Task: estimate the HSE06 hybrid DFT result for rhombohedral Bi₂FeAlO₆ [R-3] (under biaxial strain of +2% in the (0001) plane).
Answer: theoretical band gap 2.71 eV

Task: estimate the PET-OMat-S (machine-learned potential) result for rhombohedral ordered Sn₀.₅Ge₀.₅Se [R-3m] (uniaxial ε_[11-20] = +3.6%, ε_⊥ = 0) (remark: without LO-TO splitting).
Answer: highest zone-center phonon 146 cm-1

Task: estimate the DFT-LDA result for monoclinic Au₃CuSn₄ [P2/m] (uniaxial ε_[001] = -3%, ε_⊥ = 0).
Answer: theoretical band gap 0.00 eV

Q: What does GGA-PBE give for cubic ordered Al₀.₂₅Ga₀.₇₅N [Pm-3m]?
A: The volume is 9.4 Å³/atom.

Task: estimate the DFT-LDA result for tetragonal Cs₃ZnBr₅ [I4/mcm] (under biaxial strain of -3% in the (001) plane) (remark: doubtful).
Answer: hole mass (harmonic mean over directions) 2.181 m_e

Task: estimate the MACE-MPA-0+D3(BJ) (machine-learned potential) result for BaAl2TiO6 [P4/mmm] (remark: without LO-TO splitting).
Answer: highest zone-center phonon 923 cm-1

In experiments on unstrained NaBr (Fm-3m), the band gap is 7.1 eV.
Task: estimate the HSE06 hybrid DFT result for rock salt NaBr (under biaxial strain of +1.5% in the (111) plane).
Answer: theoretical smallest direct gap 5.070 eV

Q: What does SevenNet-0 (machine-learned potential) give for ZnSiN2 [R3m]?
A: The shear modulus (Hill average) is 77.25 GPa, the Young's modulus (Hill average) is 202.3 GPa, the elastic constant C11 is 293.9 GPa, the elastic constant C12 is 115.4 GPa, the elastic constant C13 is 104.8 GPa and the elastic constant C33 is 360.2 GPa.